Calculated properties

| crystal | symmetry | system | method | remark | volume per atom [Å³/atom] | lab value |
|---|---|---|---|---|---|---|
| Co4Pt2PdNiO8 | C2/m | - | MACE-MPA-0 (machine-learned potential) | - | 10.8 | - |
| rutile VO2 | P42/mnm | +2% uniaxial strain along [100] | PET-OMat-S (machine-learned potential) | - | 10.4 | unstrained VO2 (P42/mnm): volume 9.77 Å³/atom (diffraction) |
| Al3GaN4 | Pm-3m | - | LAK | - | 8.6 | - |
| ZnCdNiFe | Pmm2 | - | MACE-MPA-0 (machine-learned potential) | - | 14.5 | - |
| ordered AlSe0.75S0.25 | P3m1 | -0.8% biaxial strain in the (0001) plane | PBEsol+D3(BJ) | - | 22.7 | - |
| PbSnCs2Cl3Br3 | Pm | at 1.5 GPa | PBE | - | 35.9 | - |
| WSeTe | P-3m1 | +1% biaxial strain in the (0001) plane | SevenNet-0+D3(BJ) (machine-learned potential) | - | 22.7 | - |
| MnCd3Se4 | Pmm2 | - | MACE-MPA-0 (machine-learned potential) | - | 29.2 | - |
| Zr3HfCN3 | Amm2 | - | r2SCAN | - | 12.2 | - |
| ordered Hf0.25Ti0.75O2 | C222 | - | GFN1-xTB (tight binding) | - | 10.7 | - |
| rhombohedral vanadium sesquioxide | - | - | LDA | - | 9.1 | volume 9.88 Å³/atom (diffraction) |
| CoTi | Pm-3m | - | PBEsol | not the ground state | 12.7 | - |
| BaCaZr2O6 | Imm2 | - | PBE | - | 14.3 | - |
| ZnSiN2 (zinc silicon nitride) | R3m | - | r2SCAN | - | 10.5 | - |
| ordered Si0.5Sn0.5 | R3m | -0.5% biaxial strain in the (0001) plane | GFN1-xTB (tight binding) | - | 27.0 | - |
| Ni3IrGe2Si2 | Pm | - | revPBE | - | 13.8 | - |